Simulation summary

Compound; Symmetry; System; observed; Functional; Remark; Highest optical phonon frequency at Γ [cm^-1]
monoclinic LaScAl2O6 (lanthanum scandium aluminum oxide); P21/c; -; -; PBE; without LO-TO splitting; 803
monoclinic arsenic telluride (As2Te3); C2/m; under uniaxial strain of +1.6% in the [100] direction; unstrained As2Te3 (alpha, monoclinic, C2/m): highest zone-centre phonon 200 cm⁻¹ (powder, 300 K, Raman spectroscopy); r2SCAN+rVV10; without LO-TO splitting; 204
orthorhombic In5ScN6 (indium scandium nitride); Pmm2; at the lattice parameters of In5AlN6; -; MACE-MPA-0 (machine-learned potential); without LO-TO splitting; 625
trigonal sulfur (S); P3121; +2.4% isotropic strain within the (11-20) plane; unstrained S (orthorhombic S8, Fddd): highest zone-centre phonon 470 cm⁻¹ (powder, Raman); PET-OMat-S+D3(BJ) (machine-learned potential); without LO-TO splitting; 450
tetragonal MnFePtNi9 intermetallic; P4mm; -; -; MACE-MPA-0 (machine-learned potential); without LO-TO splitting; 258
rhombohedral barium titanate; -; -; highest zone-centre phonon 522 cm⁻¹ (single crystal, Raman scattering); rigid-ion Morse (force field); "doubtful; without LO-TO splitting"; 645
CuSe; P4/nmm; -0.8% uniaxial strain along [110]; unstrained CuSe (hexagonal CuSe, P63/mmc): highest zone-centre phonon 262 cm⁻¹ (powder, micro-Raman spectroscopy); r2SCAN+rVV10; without LO-TO splitting; 237
C40 chromium disilicide; -; -; highest zone-centre phonon 456 cm⁻¹ (single crystal, 295 K, circularly polarised Raman); PET-MAD-S 1.6 (machine-learned potential); without LO-TO splitting; 471